Calculated properties

When monoclinic Na2Ti6O13 (sodium hexatitanate) (space group C2/m) is calculated with SCAN, the volume is 12.1 Å³/atom. In experiments on Na2Ti6O13 (C2/m), the volume is 12.20 Å³/atom (diffraction).

We ran vdW-DF-cx on Mo (space group Im-3m) and found that its lattice constant a is 3.135 Å. In the lab, Mo (Im-3m) shows a = 3.147 Å (powder, 298 K, X-ray diffraction).

We ran HSE06 on delafossite CuLaO2 (space group R-3m) (remark: the highest polar mode's) and found that its TO phonon at Γ is 607 cm⁻¹.

We ran vdW-DF3-opt2 on α-bismuth ferrite (remark: in its own antiferromagnetic order) and found that its net moment is 0.00 μB/atom. Measurements on BiFeO3 (perovskite) find a saturation moment per atom of 0.01 μB (in a saturating field, 5 K, weak ferromagnetism of canted antiferromagnet, epitaxial film, SQUID magnetometry).

When monoclinic potassium copper sulfide (KCu3S2) (space group C2/m) is calculated with PBE, the energy of formation is -0.47 eV/atom.

We ran BEEF-vdW on Ni2TiSn (space group Fm-3m) and found that its lattice constant a is 6.147 Å. In experiments on it, a = 6.09 Å.

We ran LDA on orthorhombic cesium magnesium tin selenide (Cs2MgSn3Se8) (space group P212121) and found that its energy of formation is -0.72 eV/atom.

We ran r2SCAN on NaCl-type potassium hydride and found that its lattice constant a is 5.658 Å. In the lab, it shows a = 5.71 Å (powder, 300 K).

When paraelectric antimony sulfoiodide is calculated with r2SCAN+rVV10, the bulk modulus is 22 GPa.

We ran PBE on C14 Mn2Ta and found that its lattice constant a is 4.808 Å. In experiments on it, a = 4.87, c = 7.95 Å (C14).

We ran vdW-DF3-opt2 on chalcopyrite manganese germanium diarsenide and found that its spin moment of Mn is 3.63 μB.

When Ni2VGa (space group Fm-3m) is calculated with PBEsol, the energy of formation is -0.32 eV/atom.

We ran HSE06 on cubic Al2Fe3O12Si3 (space group Ia-3d) and found that its elastic constant C33 is 303 GPa, its elastic constant C44 is 86.3 GPa and its elastic constant C66 is 86.3 GPa. Experiment gives Al2Fe3O12Si3 (Ia-3d) a C44 of 94.4 GPa (almandine garnet, single crystal, 293 K, natural garnet).

When jeppeite (potassium hexatitanate) (on the r2SCAN structure) is calculated with r2SCAN0, the computed least direct gap is 5.62 eV. As measured, it has a band gap of 3.5 eV (powder).

When RbTbSe2 (space group R-3m) is calculated with HSE06, the volume is 30.9 Å³/atom. Experiment gives RbTbSe2 (R-3m) a volume of 30.37 Å³/atom (153 K, diffraction).

We ran r2SCAN+D4 on L21 GaMnRu2 and found that its energy of formation is -0.35 eV/atom.

When monoclinic LiZnPO4 (lithium zinc phosphate) (space group Cc) is calculated with r2SCANh, the computed band gap is 5.98 eV.

We ran r2SCANh on hexagonal BFe2O12P3 (space group P63/m) and found that its computed band gap is 3.62 eV.

We ran OFR2 on rhombohedral Ni3S2 (nickel subsulfide) (space group R32) and found that its energy of formation is -0.41 eV/atom. In the lab, Ni3S2 (R32) shows a formation enthalpy of -202.9 kJ/mol (298 K).

We ran rev-vdW-DF2 on orthorhombic perovskite sodium manganese trifluoride and found that its lattice constant a is 5.771 Å, its lattice constant b is 8.002 Å and its lattice constant c is 5.526 Å. In experiments on it, a = 5.747, b = 8.004, c = 5.548 Å (diffraction, on the paper's own axes).

When tetragonal iron germanide (Fe2Ge3) (space group P-4c2) is calculated with BLYP, the net moment is 0.00 μB/atom.

When B2 ScIr (space group Pm-3m) is calculated with r2SCAN+D4, the volume is 16.4 Å³/atom. In experiments on ScIr (Pm-3m), the volume is 16.48 Å³/atom (diffraction).

We ran r2SCAN0 on CsErZnTe3 (space group Cmcm) (remark: 4f levels left out) and found that its computed least direct gap is 3.05 eV. Experimentally, CsErZnTe3 (Cmcm) has a band gap of 2.12 eV (orthorhombic, approximate).

We ran LDA on green phase BaCuO5Tm2 and found that its lattice constant a is 11.816 Å, its lattice constant b is 5.501 Å and its lattice constant c is 6.911 Å. Measurements on it find a = 12.101, b = 5.628, c = 7.079 Å (diffraction, on the paper's own axes).